DFT results

At the DFT-PBEsol level, ZnAg2Ni in P4/mmm shows a volume of 14.2 Å³/atom.

According to SevenNet-0 (machine-learned potential), Al8AsP3Sb4 in R3m has a volume of 25.2 Å³/atom.

According to DFT-PBEsol, GeSi2O6 in C222 (-0.8% biaxial strain in the (010) plane) has a volume of 14.8 Å³/atom.

At the rev-vdW-DF2 level, SnZrS2Se2 in P3m1 shows a volume of 24.2 Å³/atom.

At the DFT-PBEsol level, YNi2Si2 in I4/mmm (+2% uniaxial strain along [001]) shows a volume of 14.6 Å³/atom. Experiment gives unstrained YNi2Si2 (I4/mmm) a volume of 14.97 Å³/atom (diffraction).

According to PET-OMat-S (machine-learned potential), AlFeMo in I4mm has a volume of 13.3 Å³/atom.

At the DFT-PBE level, face-centered cubic Au shows a volume of 18.2 Å³/atom. In experiments on it, the volume is 16.96 Å³/atom (diffraction).

According to DFT-PBE, Ge2SiN4 in I-42d (biaxially strained by -1% in the (001) plane) has a volume of 11.0 Å³/atom.

According to PET-MAD-S 1.6 (machine-learned potential), YGa4AlN6 in P3m1 has a volume of 12.2 Å³/atom.

According to PBE+D3(BJ), CdPTe3 in C2/m (-3% biaxial strain in the (001) plane) has a volume of 28.6 Å³/atom.

According to PET-OMat-S (machine-learned potential), Mg5S4Se in I-4m2 has a volume of 23.8 Å³/atom.

According to DFT-PBEsol, MoWO6 in I4/mmm (7.5 GPa) has a volume of 13.3 Å³/atom.

According to PET-OMat-S (machine-learned potential), Fe2PtNi5 in P4/mmm (+0.5% uniaxial strain along [001]) has a volume of 11.7 Å³/atom.

According to PET-MAD-S 1.6 (machine-learned potential), AlSc2As3 in P-6m2 has a volume of 20.4 Å³/atom.

At the PET-OMat-S (machine-learned potential) level, AlGaCu2O4 in C2/m shows a volume of 10.8 Å³/atom.

According to PET-OMat-S (machine-learned potential), NiPtCo2Si4 in Pm (biaxially strained by -1% in the (010) plane) has a volume of 12.7 Å³/atom.

According to RPBE, Sn3Ge5 in Pm (biaxially strained by +0.5% in the (001) plane) has a volume of 30.0 Å³/atom.

According to DFT-r2SCAN, AuPd in Imma has a volume of 16.2 Å³/atom.

According to DFT-PBE, Al4GaInSb6 in P3m1 has a volume of 31.2 Å³/atom.

At the DFT-PBE level, Nb2Mo2Se5S in Pm (+2.4% biaxial strain in the (001) plane) shows a volume of 20.4 Å³/atom.

At the PET-MAD-S 1.6+D3(BJ) (machine-learned potential) level, SnMgO2 in Pm shows a volume of 15.8 Å³/atom.

According to PET-OMAD-S (machine-learned potential), WP2 in Cmc2_1 (-1.2% strain applied along the [100] axis) has a volume of 14.4 Å³/atom. When unstrained WP2 (Cmc21) is measured, the volume is 14.64 Å³/atom (diffraction).

According to DFT-PBEsol, Pb3Si in P3m1 has a volume of 36.8 Å³/atom.

According to GFN1-xTB (tight binding), Ge5Si3 in P3m1 has a volume of 23.4 Å³/atom.

According to DFT (LDA), C54-TiSi2 has a volume of 13.5 Å³/atom. Experiment gives it a volume of 14.14 Å³/atom (diffraction).

According to DFT-PBEsol, TiGe3O8 in Immm has a volume of 9.7 Å³/atom.

At the DFT-PBE level, Bi2PbPt4Sb in Pmm2 shows a volume of 23.0 Å³/atom.

At the DFT-PBE level, B2 RuSc in Pm-3m (-1.2% strain applied along the [001] axis) shows a volume of 16.4 Å³/atom. Experiment gives unstrained RuSc (Pm-3m) a volume of 16.43 Å³/atom (diffraction).

At the MACE-MPA-0 (machine-learned potential) level, Mn5MgS3Se3 in P3m1 (biaxially strained by +3% in the (10-10) plane) shows a volume of 25.4 Å³/atom.

According to DFT-PBEsol, ZrHfSi2 in P2_1/m has a volume of 17.0 Å³/atom.

According to PET-OMat-S (machine-learned potential), MnHfSr2O6 in P4/mmm (remark: not the ground state) has a volume of 13.1 Å³/atom.

According to DFT-PBE, Zr3Hf2O10 in I4/mmm (biaxially strained by +2.25% in the (001) plane) has a volume of 11.5 Å³/atom.